Computed values

Formula	Symmetry	Method	Remark	Volume [Å³/atom]	observed
Ag₂Nb₂SeS₅	Cm	PBEsol	-	18.2	-
ZrTi₂Si₂	P4/mbm	PET-OMAD-S (machine-learned potential)	-	15.9	-
MnCoFe₃Ni₃	I4mm	MACE-MPA-0 (machine-learned potential)	-	11.5	-
HgAlGaSe2	C2/m	PBEsol	-	26.5	-
MoNi5	P-62m	r2SCAN	-	11.2	-
MgLa₂SnO₆	R-3	PBEsol	-	12.8	-
Ni₂AuCu	P4mm	MACE-MPA-0 (machine-learned potential)	-	13.1	-
Ca₂V₃O₈	C2/m	PET-OMat-S (machine-learned potential)	-	12.6	-
Au2Cu2Al3InTe8	C2	PBEsol	-	28.9	-
Na₂SnCl₄	Cmmm	LDA	-	24.3	-
Ta₂CSb₂	R-3m	rVV10	-	20.3	-
Y₂VAsO₈	I-4	vdW-DF3-opt2	-	11.8	-
InCrO₃	R-3	PBEsol	-	11.1	-
Co₁₀MoWSi₈	I4/mmm	MACE-MPA-0 (machine-learned potential)	-	10.9	-
V4CuNi3	Fmm2	r2SCAN	-	11.8	-
Nb₃V₃Fe₂	Fmmm	MACE-MPA-0 (machine-learned potential)	-	14.7	-
Al4TeS5	Imm2	r2SCAN	-	24.8	-
RuNi5	Amm2	PBEsol	-	11.0	-
CaYCu2Ge2	P-3m1	PBEsol	-	19.0	-
V₂RuIrRh₈	C2/m	optPBE-vdW	-	14.0	-
Na₂Pb₂S₃	C2/m	HSE06	-	28.9	-
Li₂RuBr₆	P-31m	r2SCAN+D3(BJ)	-	24.9	-
Ti₅InBi₂	I4/mcm	r2SCAN	-	19.5	-
SrPbCu4O6	C2/m	PBEsol	doubtful: it relaxed to a cell whose proportions differ from the given one's by over 8%	13.3	-
NbPt₄Pd₂	C2/m	r2SCAN+SOC	-	15.3	-
Cu₃Au₅In	Imm2	HSE06	-	16.2	-
rock-salt HgS	-	WC	-	20.4	HgS (F-43m): volume = 25.05 Å³/atom (diffraction)
MgNi₂As	Cmcm	PET-OMat-S (machine-learned potential)	-	14.1	-
CaFeO2	P4/mmm	r2SCAN	-	11.7	volume = 12.69 Å³/atom (diffraction)
Y₂ZrRh₃	P-3m1	r2SCAN	-	19.2	-
RbKIn₂Sb₂H₂	Pm	HSE06	-	30.2	-
Mg₃Ir₂Cu	Cmmm	PET-MAD-S 1.6 (machine-learned potential)	-	14.7	-